Computed values

| Formula | Space group | Case | Method | Remark | Result | observed |
|---|---|---|---|---|---|---|
| nickel aluminum arsenide (Ni4AlAs3) | P-6m2 | -0.5% uniaxial strain parallel to [0001] | GGA-PBEsol | - | theoretical band gap 0.0 eV | - |
| 2H-SSeW | - | - | HSE06@PBE | - | theoretical smallest direct gap 2.269 eV | SSeW (alloy, P63/mmc): optical gap = 1.77 eV (1 layer, micro-photoluminescence peak) |
| hafnium tungsten titanium silicide (HfWTi2Si4) | Pm | - | revTPSS | - | theoretical band gap 0.0 eV | - |
| C2PbSi | P-4m2 | - | GGA-PBE | without LO-TO splitting | top optical phonon 652 cm-1 | - |
| B1 CrN | - | - | LDA | not the ground state | net moment 1.1 μB/atom | - |
| ScCu2AlO4 | P-3m1 | - | MACE-MPA-0 (machine-learned potential) | - | shear modulus (Hill average) 49.47 GPa; Young's modulus (Hill average) 132.3 GPa; elastic constant C11 196.4 GPa; elastic constant C12 74.97 GPa; elastic constant C13 87.50 GPa; elastic constant C33 387.3 GPa | - |
| lead hafnium titanium oxide (Pb2HfTiO6) | P4/mmm | - | MACE-MPA-0 (machine-learned potential) | - | energy of formation -2.6 eV/atom | - |
| SeTe2Zn3 | Cmc2_1 | - | GGA-PBE | - | lattice constant a 4.255 Å; lattice constant b 22.05 Å; lattice constant c 6.980 Å; density 5.380 g/cm³; mean distance to the nearest neighbour 2.576 Å; shortest distance from Te to its first shell of neighbours 2.640 Å | - |
| Cd | R-3m | - | r²SCAN | doubtful | mean Fermi velocity 14.61 10⁵ m/s | - |
| sodium cobalt nickel oxide (Na2CoNiO4) | P-3m1 | - | GGA-PBEsol | - | density of states within about 0.2 eV of the Fermi level 0.376 states/eV per atom; spin polarisation near the Fermi level 81.14 %; largest spin moment on one atom 0.776 μB | - |
| Fe-Pt compound FePt | R-3m | - | vdW-DF-C09 | - | net moment 1.6 μB/atom | FePt (L1_0, P4/mmm): saturation moment per atom = 1.7 μB (approximate value, magnetometry) |
| gallium aluminum antimonide (GaAl6Sb7) | I-4m2 | biaxial ε∥ = -0.5%, (001) plane | GGA-PBE | doubtful | mean electron mass 0.16 m_e | - |